Ag<sub>2</sub>VAsO<sub>6</sub> (P-1, No. 2) by SevenNet-l3i5 (machine-learned potential) => volume 14.1 Å³/atom
Ba<sub>3</sub>As<sub>2</sub>Sb (P-62m, No. 189) by PBEsol => volume 37.1 Å³/atom
ReNi<sub>2</sub> (Cmcm, No. 63) by r²SCAN+SOC => volume 11.8 Å³/atom
CsCl-type RhIn (Pm-3m, No. 221) by PBEsol => volume 16.2 Å³/atom; vs observed: volume = 16.32 Å³/atom (diffraction)
TiMo<sub>2</sub>TaSi<sub>4</sub> (Pmm2, No. 25) by PET-OMat-S (machine-learned potential) => volume 15.2 Å³/atom
CdZn<sub>4</sub>S<sub>3</sub>Se<sub>2</sub> (R3m, No. 160) by r2SCAN => volume 21.9 Å³/atom
RbSiH<sub>2</sub> (C2, No. 5) by BEEF-vdW => volume 25.6 Å³/atom
Ti4Ta4SiGe3 (Amm2), -2.4% biaxial strain in the (100) plane by HSE03 => volume 16.2 Å³/atom
CaNiAgSi<sub>2</sub> (F222, No. 22) by PBEsol => volume 16.7 Å³/atom
Cs2AgCuTe2 (Amm2) by MACE-MPA-0 (machine-learned potential) => volume 37.2 Å³/atom
Co<sub>4</sub>NbV<sub>3</sub> (I4/mmm, No. 139) by optPBE-vdW => volume 12.4 Å³/atom
MgHfZn (P4/nmm) by BLYP => volume 19.8 Å³/atom
Fr<sub>2</sub>MnI<sub>2</sub>Cl<sub>4</sub> (I4/mmm, No. 139) by r2SCAN => volume 34.5 Å³/atom
NaLa<sub>2</sub>TaO<sub>6</sub> (R3, No. 146) by MACE-MPA-0+D3(BJ) (machine-learned potential) => volume 14.4 Å³/atom
MoPtSe<sub>4</sub> (P-6m2, No. 187) by rVV10 => volume 22.0 Å³/atom
GaAlNP (P3m1, No. 156), -0.75% uniaxial strain along [11-20] by PBEsol => volume 15.1 Å³/atom
Sr<sub>2</sub>OS (R-3m, No. 166) by PBEsol => volume 21.3 Å³/atom
CsBrF (I4/mmm, No. 139) by r2SCAN => volume 30.9 Å³/atom
HfTi3Ge2 (Fmm2) by PET-OMat-S (machine-learned potential) => volume 17.2 Å³/atom
PbRhF<sub>6</sub> (R-3, No. 148) by SevenNet-l3i5 (machine-learned potential) => volume 16.6 Å³/atom
CdRhF6 (R-3) by r2SCAN => volume 13.7 Å³/atom
Mo3Al2Cu3 (P-4m2) by r²SCAN+SOC => volume 13.9 Å³/atom
Ga<sub>2</sub>AlNP<sub>2</sub> (I-4m2, No. 119), -3.6% biaxial strain in the (001) plane by PBEsol => volume 16.3 Å³/atom
Ta<sub>2</sub>HfAsP<sub>2</sub> (Amm2, No. 38) by PET-MAD-S 1.6 (machine-learned potential) => volume 16.9 Å³/atom